DFT results

Formula  Symmetry  Case  Method  Remark  Result  lab value
BaSrIn₄O₈  P3̄1m  -  MACE-MPA-0 (machine-learned potential)  without LO-TO splitting  highest Γ-point phonon frequency 722 1/cm  -
Al₄SnSiS₂  I4̄  -  AFQMC  -  energy of cohesion 3.975 eV per atom  -
SrMn₂F₆  P3̄1m  -  HSE06  doubtful  orientationally averaged effective hole mass (harmonic average) 5.454 m₀  -
Sc₃GaAlN₅  R3m  uniaxial strain ∥ [0001]: +3%  HSE06  -  calculated smallest direct gap 3.549 eV  -
GeZr₂TiO₈  Cmm2  -  PBEsol  -  mean atomic volume 11.3 Å^3/atom  -
YO2  Immm  -  r²SCAN  without LO-TO splitting  highest Γ-point phonon frequency 886 1/cm  -
B19 VPt  Pmma  -  HSE06  without LO-TO splitting  highest Γ-point phonon frequency 253 1/cm  -
Cs₃KH₄S₄  R3m  -  PBEsol+D3(BJ)  doubtful: it includes the strain energy of another functional's geometry  alloy formation enthalpy from the R3m parent compounds KHS and CsHS 17.47 meV/atom  -
Pd₅Sn  R32  -  optB88-vdW  -  mean atomic volume 16.0 Å^3/atom  -
NaRbKSb  F4̄3m  -  HSEsol  -  effective mass of electrons 0.10 m₀  -
Zn5SSe3Te  R3m  on the lattice of Sn5SSe3Te  HSE06  -  calculated E_gap 0.00 eV  -
MgYPt₄  F4̄3m  lattice parameters set to MgYNi₄ values  PBEsol  -  mean nearest-neighbor separation 2.575 Å; ⟨d⟩ from the Pt site to its 6 NNs 2.441 Å  -
In2Ga3BAs6  Pmm2  -  r2SCAN+SOC  -  mean atomic volume 22.9 Å^3/atom  -
V₂Mn  I4/mmm  -1% isotropic strain within the (110) plane  PBEsol  -  mean atomic volume 11.8 Å^3/atom  -
Sc2InGaS6  Pm  -  PET-OMat-S+D3(BJ) (machine-learned potential)  -  formation enthalpy -1.32 eV per atom  -
HgTe  F-43m  -1% uniaxial strain along [111]  r²SCAN  without LO-TO splitting  highest Γ-point phonon frequency 102 1/cm  HgTe (zinc blende, F-43m): highest zone-centre phonon = 116 cm⁻¹ (film, 1.5 K, resonant Raman scattering)
Ti₂GaN  R3̄m  at 20 GPa  PET-OMAD-S (machine-learned potential)  without LO-TO splitting  highest Γ-point phonon frequency 695 1/cm  -
NaH₂I  Pmmn  -  r²SCAN  doubtful  orientationally averaged effective hole mass (harmonic average) 1.322 m₀  -
Cs₂ZrBr₅I  I4mm  -1.6% isotropic strain within the (100) plane  rev-vdW-DF2  -  calculated smallest direct gap 2.103 eV  -
ScZrTaO₆  P4₂nm  -  ωB97X  -  calculated E_gap 10.26 eV  -
Y3GaSe2  Immm  +1% biaxial strain in the (001) plane  PBEsol  -  lowest optical phonon frequency at Γ (imaginary shown as negative) 86.96 1/cm  -
MgHg3SeTe3  R3m  -  SOGGA  -  mean atomic volume 32.5 Å^3/atom  -
Mg2Zn5O7  R3m  -  PBEsol  without LO-TO splitting  highest Γ-point phonon frequency 632 1/cm  -
MgYPdRh  F4̄3m  lattice parameters set to MgYPdAu values  r²SCAN  doubtful: the average over energy may be far from the value at the Fermi level itself, and can even change the other way  D(E) averaged from about 0.2 eV below to about 0.2 eV above E_F 0.469 states/eV per atom  -